DFT results

Crystal  Symmetry  Case  Functional  Remark  Result  measured
cubic AgS3 (silver sulfide)  Im-3m  -  SCAN  doubtful  DOS within ~0.2 eV of EF 0.440 states/eV per atom; ⟨vF⟩ 6.855 10⁵ m/s  -
L12 AgAu3  Pm-3m  -  GGA-PBEsol  without LO-TO splitting  top zone-centre optical mode 160 cm-1  -
hcp Li  P63/mmc  +2% uniaxial strain along [11-20], other dimensions held  PET-MAD-S 1.6 (machine-learned potential)  without LO-TO splitting  top zone-centre optical mode 297 cm-1  -
monoclinic K3TaNb2O9 (potassium tantalum niobium oxide)  Cm  +3% equibiaxial strain in (001), other strain components zero  GGA-PBE  doubtful  hole effective mass mh* harmonically averaged over directions 1.689 m₀  -
tetragonal ReMoO6 (rhenium molybdenum oxide)  P4/mmm  uniaxial [100] strain of -2%  r2SCAN meta-GGA  -  DOS within ~0.2 eV of EF 0.154 states/eV per atom; total energy per atom referenced to zero strain 11.27 meV/atom; longitudinal stress in uniaxial tension (+) or compression (−) -13.93 GPa  -
hexagonal KAu5 intermetallic  P6/mmm  -  r2SCAN meta-GGA  -  DOS within ~0.2 eV of EF 0.209 states/eV per atom  -
monoclinic Ni3Cu3Sn2 intermetallic  Pm  at 2.5 GPa  GGA-PBEsol  -  DOS within ~0.2 eV of EF 0.474 states/eV per atom  -
monoclinic Cd5ZnSSe5  Pm  +3.6% uniaxial deformation along [010], cell otherwise fixed  RPBE  -  total energy per atom referenced to zero strain 7.639 meV/atom; longitudinal stress in uniaxial tension (+) or compression (−) 2.292 GPa  -
orthorhombic WAl intermetallic  Cmmm  -  GGA-PBEsol  -  DOS within ~0.2 eV of EF 0.450 states/eV per atom  -
Na3CdNi2F9  P4/mmm  -  PBE+U  -  formation enthalpy -2.52 eV/atom  -
L10 NiFe  -  (100) plane strained biaxially by +1.5%  r2SCAN meta-GGA  -  DOS within ~0.2 eV of EF 0.567 states/eV per atom; ⟨vF⟩ 5.445 10⁵ m/s; spin polarization ratio near the Fermi energy -55.66 %; largest local magnetic moment (spin contribution) 2.888 Bohr magnetons  unstrained Fe0.5Ni0.5 (alloy, Fm-3m): ordered moment = 2.6 μB (for Fe, neutron diffraction and magnetometry)
hexagonal TbCo6Si6 (terbium cobalt silicide)  P6/mmm  -  GGA-PBE  -  formation enthalpy -0.55 eV/atom  -
hexagonal ZnSe  -  uniaxial [0001] strain of +1%  PET-OMAD-S (machine-learned potential)  -  total energy per atom referenced to zero strain 0.736 meV/atom; longitudinal stress in uniaxial tension (+) or compression (−) 1.038 GPa  -
orthorhombic Ti2TaCo6Al3 intermetallic  Pmm2  -  optB86b-vdW  -  net spin moment 0.03 Bohr magnetons per atom  -
trigonal VWSSe3  P3m1  -  DFT-LDA  doubtful: it includes the strain energy of another functional's geometry  formation enthalpy -0.65 eV/atom  -
tetragonal Al2GaN3 (aluminum gallium nitride)  I4/mmm  -  PET-OMat-S (machine-learned potential)  -  Hill shear modulus 170.6 GPa; VRH-averaged elastic modulus E 417.3 GPa; elastic modulus C11 533.4 GPa; elastic modulus C12 40.02 GPa; elastic modulus C13 183.3 GPa; elastic modulus C33 377.7 GPa  -
rhombohedral Al3V3N8 (aluminum vanadium nitride)  R-3m  -  HSE06 hybrid DFT  -  calculated minimum direct band gap 1.281 eV  -
AlN  -  sheet  SCAN  -  CBM depth below vacuum 2.14 eV  -
monoclinic HgZn2O3 (mercury zinc oxide)  Cm  -  GGA-PBEsol  -  atomic volume 13.5 Å3/atom  -
cubic PtGe (platinum germanide)  F-43m  at 4 GPa  PET-OMat-S (machine-learned potential)  -  elastic modulus C11 116.6 GPa; elastic modulus C12 119.2 GPa; elastic modulus C44 -7.87 GPa  -
trigonal Al4B4N5As3  P3m1  -  WC  -  atomic volume 11.5 Å3/atom  -
orthorhombic YTaO4 (yttrium tantalum oxide)  Pmn21  -  GGA-PBE  -  atomic volume 22.0 Å3/atom  YTaO4 (P2/c): volume = 12.25 Å³/atom (diffraction)
TiSiO4  Cmmm  -  MS2  -  CBM effective mass 0.87 m₀  -
hexagonal BaMnO3 (barium manganese oxide)  P63mc  ferromagnetically ordered  GGA-PBE  -  largest local magnetic moment (spin contribution) 2.813 Bohr magnetons  BaMnO3 (hexagonal, P63/mmc): ordered moment = 3 μB (for Mn, 1.8 K)